compound; symmetry; theory; modulus of elasticity in shear [GPa]; Young's modulus [GPa]; Poisson ratio; ρ [g/cm^3]; bulk modulus of elasticity [GPa]; universal elastic anisotropy index; expt.
BaCu3O4; Cmmm; r2SCAN; 40.5; 105; 0.30; 5.45; 63.9; 4.0; -
tetragonal GdCo₂B₂C; I4/mmm; r2SCAN; 85.8; 223; 0.30; 7.85; 185; 0.53; -
monoclinic Ti-Ni-Zn compound Ti₂Ni₄Zn₃; C2/m; r2SCAN; 59.2; 159; 0.34; 7.84; 166; 2.7; -
rhombohedral La-Au-In compound LaAu₄In₃; R-3m; r2SCAN; 17.2; 47.9; 0.39; 11.8; 63.6; 4.5; -
orthorhombic Nb-Mn-Fe compound NbMnFe; Imma; r2SCAN; 95.1; 235; 0.23; 8.17; 147; 0.06; -
orthorhombic Zr₆BCl₁₄; Cmce; r2SCAN; 16.0; 39.4; 0.23; 3.30; 24.0; 0.69; -
tetragonal barium scandium nickel phosphide (BaScNi₄P₄); P4/mmm; r2SCAN; 52.7; 136; 0.29; 5.78; 109; 0.57; -
tetragonal lithium cobalt oxide (Li₆CoO₄); P4₂/nmc; r2SCAN+U; 61.6; 152; 0.23; 2.80; 94.3; 0.01; -
orthorhombic magnesium scandium rhodium oxide (MgScRhO₄); Imma; r2SCAN; 59.3; 159; 0.34; 4.92; 164; 0.52; -
B2 HoCd; -; r2SCAN; 30.8; 79.8; 0.29; 9.08; 64.4; 1.6; -
La2AuZn4Ga3; P-4m2; r2SCAN; 42.2; 108; 0.28; 7.94; 83.4; 0.35; -
orthorhombic Sr₂MnSbSe₅; Cmc2₁; r2SCAN+rVV10; 17.2; 45.7; 0.32; 5.18; 43.2; 0.46; -
MoMnIr2; P4/mmm; r2SCAN; 164; 406; 0.24; 15.8; 259; 0.46; -
trigonal barium copper aluminum fluoride (Ba₂Cu₂AlF₁₁); P3₂; r2SCAN; 25.6; 67.7; 0.32; 4.89; 61.7; 0.17; -
LaCo3; R-3m; r2SCAN; 33.5; 89.5; 0.34; 7.24; 87.5; 2.4; -
monoclinic Ca-Ag-Sn compound Ca₂Ag₂Sn; C2/c; r2SCAN; 20.1; 53.4; 0.33; 5.57; 50.8; 1.1; -
triclinic palladium telluride (Pd₁₃Te₂); P-1; r2SCAN; 30.0; 84.8; 0.41; 11.4; 159; 3.1; -
elpasolite Cs₂NaYBr₆; -; r2SCAN+rVV10; 11.8; 29.9; 0.26; 4.04; 20.8; 0.42; Cs2NaYBr6 (Fm-3m): density 3.9 g/cm³ (Ce-doped)
orthorhombic cesium cadmium gold sulfide (CsCdAuS₂); Cmme; r2SCAN+rVV10; 10.6; 28.0; 0.32; 6.10; 25.8; 1.2; -
CaLa2C; P-3m1; r2SCAN; 10.8; 29.2; 0.35; 4.30; 32.1; 3.7; -
hexagonal magnesium zirconium carbide (MgZr₂C); P6₃/mmc; r2SCAN; 24.2; 66.8; 0.38; 4.75; 90.4; 33; -
Pd5GaSe; P4/mmm; r2SCAN; 40.8; 112; 0.37; 10.2; 147; 0.77; -
orthorhombic Cu-Al compound CuAl; Pmma; r2SCAN; 69.0; 177; 0.28; 5.79; 133; 0.22; "CuAl (C2/m): Young's modulus 155 GPa; CuAl (η, C2/m): density 5.31 g/cm³"
orthorhombic lanthanum manganese nickel silicide (La₂MnNiSi₄); Amm2; r2SCAN; 63.3; 157; 0.24; 5.56; 99.9; 0.15; -